First-principles data

[PBEsol] Mg3Ti2O7 (Cmc21), +1.2% biaxial strain in the (001) plane: longest distance from Ti to its first shell of neighbours = 2.043 Å, strain normal to the (001) plane = -0.850 %
[r²SCAN] O2 Se1 Sr1 Ti1 (Pmm2, orthorhombic): volume = 17.9 Å³/atom
[SCAN] As3 Ga1 In2 (P3m1, trigonal), P3m1 atomic arrangement with 17% mixed pairs (remark: doubtful: it includes the strain energy of another functional's geometry): energy relative to the P3m1 order with 33% unlike pairs = -0.107 meV/atom
[PBE] SnZrF6, sheet, -1% biaxial strain in its plane: mean distance to the nearest neighbour = 2.083 Å, height between the outermost atoms = 4.488 Å, shortest distance from Zr to its first shell of neighbours = 2.053 Å, longest distance from Zr to its first shell of neighbours = 2.219 Å
[HSE06] Bi1 O8 V2 Y1 (I-4m2, tetragonal): computed smallest direct gap = 4.300 eV [expt.: Bi0.5Y0.5VO4 (alloy, I41/amd): band gap 2.7 eV (diffuse reflectance onset)]
[r²SCAN] scheelite-type AgTcO4: computed smallest direct gap = 1.909 eV
[PBEsol] cubic WO3, ε_biax = +0.75% in the (110) plane (remark: without LO-TO splitting): highest zone-center phonon = 566 cm-1
[PBE0] B1 CaSe, +1.2% strain applied along the [111] axis: computed smallest direct gap = 4.805 eV [expt.: unstrained CaSe (NaCl type, Fm-3m): smallest direct gap 4.9 eV (single crystal, 2 K, direct gap at X point)]
[LDA] Mo1 Nb1 (Cmmm, orthorhombic), [010], [100] shear strain component = +2.25%: lowest optical phonon at the zone centre (negative if imaginary) = 196.8 cm⁻¹
[r2SCAN+rVV10] 2H-WSe2 (P6_3/mmc, hexagonal), ε_biax = +2% in the (0001) plane: energy relative to the unstrained cell = 11.51 meV/atom, mean in-plane stress, positive in tension = 4.440 GPa
[PBEsol] CsKBr2 (R-3m), at 2 GPa: volume = 36.4 Å³/atom
[MACE-MPA-0 (machine-learned potential)] Mo1 O8 V2, atomically thin sheet, uniaxially strained by +1% along a shortest lattice vector: energy relative to the unstrained cell = 0.637 meV/atom, uniaxial stress, positive in tension = 0.692 N/m
[PBE+D2] AlBN2 (P3m1) (remark: doubtful: it includes the strain energy of another functional's geometry): formation energy = -0.55 eV/atom
[mBJ] Ga1 Mg1 O4 Sc1 (R3m, rhombohedral), ε_biax = -1.5% in the (0001) plane: hole mass (harmonic mean over directions) = 1.688 m_e
[AM05] Al2 Hf1 O6 Sr1 (I-42m, tetragonal) (remark: doubtful: it includes the strain energy of another functional's geometry): formation energy = -3.06 eV/atom
[PBEsol] ordered Co2Hf0.5Zr0.5Si2 (Cmmm, orthorhombic), external pressure of 10 GPa: density of states within about 0.2 eV of the Fermi level = 0.480 states/eV per atom
[PBE+U] Zn2SeTe (P1) (remark: doubtful: it includes the strain energy of another functional's geometry): energy relative to the P3m1 order = -4.408 meV/atom
[HSE06@PBE] Pt1 S2 Se2 Zr1, atomically thin sheet, uniaxially strained in-plane by +3%, normal to a shortest lattice vector, remaining dimensions unchanged: computed smallest direct gap = 1.561 eV
[PBE] PbSnS2 (R-3m): formation energy = -0.48 eV/atom
[PET-OMAD-S+D3(BJ) (machine-learned potential)] t-HfO2: shear modulus (Hill average) = 87.18 GPa, Young's modulus (Hill average) = 227.9 GPa, elastic constant C11 = 396.1 GPa, elastic constant C12 = 226.9 GPa, elastic constant C13 = 64.44 GPa, elastic constant C33 = 321.3 GPa [expt.: HfO2 (P21/c): shear modulus 109.2 GPa (powder, sonic resonance at room temperature); HfO2 (phase not stated): Young's modulus 220 GPa]
[HSE06@PBE] ordered Cd0.5Zn0.5S0.5Se0.5 (P3m1, trigonal): computed band gap = 1.67 eV [expt.: Cd0.5Zn0.5S0.5Se0.5 (wurtzite, P63mc): band gap 2.43 eV (film, 300 K, optical transmission)]
[PBE+D3(BJ)] SrCd3O4 (R-3m): computed band gap = 0.53 eV
[PBEsol] Ni1 Si2 Ta1 (Pmn2_1, orthorhombic) (remark: doubtful: it includes the strain energy of another functional's geometry): formation energy = -0.39 eV/atom
[r²SCAN] Cd5MnS5Se (P3m1), at 0.5 GPa: electron effective mass = 0.15 m_e
[PBE] C1 In2 O3 (P6_3/mcm, hexagonal) (remark: doubtful: it includes the strain energy of another functional's geometry): formation energy = -1.00 eV/atom
[PBE] Ag1 Co3 (Pm-3m, cubic): elastic constant C12 = 132.4 GPa, elastic constant C44 = 104.1 GPa, largest spin moment on one atom = 1.766 μB, Poisson's ratio (Hill average) = 0.300, longitudinal speed of sound in a polycrystal = 5.311 km/s, transverse speed of sound in a polycrystal = 2.840 km/s
[WC] VWTe4, sheet, on the lattice of TaWTe4: density of states within about 0.2 eV of the Fermi level = 0.446 states/eV per atom, spin polarisation near the Fermi level = -27.55 %, largest spin moment on one atom = 1.082 μB
[HSE06@PBE] PbZrBr6, sheet, +1.5% biaxial strain in its plane: computed band gap = 4.10 eV
[PBE] cubic PbTiO3 (Pm-3m), at 3 GPa: computed smallest direct gap = 1.629 eV
[LDA] Hf1 Se2 (Pa-3, cubic) (remark: doubtful: it includes the strain energy of another functional's geometry): energy relative to the octahedral (1T) structure = 293.8 meV/atom
[WC] ordered Mg0.75Zn0.25O (Cmmm, orthorhombic), -2.4% strain along [010], no Poisson relaxation (remark: doubtful): hole mass (harmonic mean over directions) = 1.323 m_e
[HSE06@PBE] willemite-II Si3N4, -1.5% strain applied along the [111] axis: computed band gap = 5.44 eV [expt.: unstrained Si3N4 (amorphous): band gap 5.0 eV (approximate value)]